DFT results

[GW (G0W0@PBE)] Ge₄SSe₃ (space group Pm, monoclinic), keeping the Sn₄SSe₃ lattice: theoretical energy band gap = 1.49 eV [lab value: GeS0.25Se0.75 (alloy, Pnma): band gap 1.27 eV (nanostructure, diffuse reflectance)]
[HSE06@PBE] In₂O₃ (space group R3̄, rhombohedral), [0001]–[112̄0] shear strain: +3.6%: theoretical energy band gap = 2.61 eV [lab value: unstrained In2O3 (cubic, Ia-3): band gap 2.8 eV (direct)]
[DFT (LDA)] CoPdSi2 (space group P21), -1.2% uniaxial strain along [100]: theoretical energy band gap = 0.00 eV
[HSE06@PBE] SiCO₄ (space group Cmmm, orthorhombic): theoretical energy band gap = 4.33 eV
[PBE0@PBE] AlGaInN₃ (space group Cm, monoclinic), -1% isotropic strain within the (001) plane: theoretical energy band gap = 3.15 eV
[DFT-PBEsol] AgK₅Se₃ (space group P6̄2m, hexagonal), -0.75% isotropic strain within the (0001) plane: theoretical energy band gap = 1.05 eV
[DFT-PBEsol] Ti6BSnSi (space group P-6): theoretical energy band gap = 0.00 eV
[DFT (LDA)] La₂TeI₂, two-dimensional (2D) nanosheet: theoretical energy band gap = 0.00 eV
[DFT-PBE] Ni₃Ti (space group Pm3̄m, cubic), keeping the FeNi₃ lattice: theoretical energy band gap = 0.00 eV
[GW (G0W0@PBE)] cubic SrTiO3 (space group Pm-3m), +3% biaxial strain in the (001) plane: theoretical energy band gap = 3.09 eV [lab value: unstrained SrTiO3 (Pm-3m): band gap 3.2 eV (bulk)]
[DFT-PBEsol] WNbO₄ (space group P2₁/c, monoclinic), at 6 GPa: theoretical energy band gap = 0.00 eV
[DFT-PBE] TaNb7P8 (space group P2/m): theoretical energy band gap = 0.00 eV
[DFT-PBE] AlSc₂N₃ (space group C2/m, monoclinic), under uniaxial strain of -4.5% in the [100] direction, other dimensions fixed: theoretical energy band gap = 0.22 eV
[DFT-PBE] YCsF₄ (space group R3̄m, rhombohedral): theoretical energy band gap = 7.08 eV
[GW (G0W0@PBE)] SnTiS₄ (space group P3m1, trigonal): theoretical energy band gap = 1.25 eV
[DFT-PBEsol] GeC (space group Cm, monoclinic): theoretical energy band gap = 0.00 eV